Simulation summary

- HfSSe (Cm), isolated sheet, 2-layer slab: PBE0@PBE calculated band gap 2.07 eV
- zinc-blende GaN (F-43m): PBEsol cell volume per atom 11.4 Å³/atom [measured: GaN (P63mc): volume = 11.52 Å³/atom (diffraction)]
- Cu3Zn2Pd (P-3m1): PET-MAD-S 1.6 (machine-learned potential) enthalpy of formation -0.21 eV per atom
- ordered W₀.₇₅Mo₀.₂₅STe (P3m1), Bi_Te defect (site 4 of 4), x_Bi = 25%: vdW-DF-cx calculated gap between the highest occupied and lowest unoccupied levels 0.000 eV